cubic RhGaSn (space group F-43m) / r²SCAN (remark: metallic, and in good metals electrons carry most of the heat) / bulk modulus divided by modulus of rigidity 4.14 / longitudinal sound velocity 4.27 km/s / transverse sound velocity 1.83 km/s / average sound velocity 2.07 km/s / Debye temperature (ΘD) 231 K / minimum lattice thermal conductivity κ_min 0.62 W/(m·K)
triclinic C4H6ON2S2 (space group P-1) / r2SCAN+rVV10 / V/N 11.2 A^3/atom [observed: volume = 11.99 Å³/atom (296 K, diffraction)]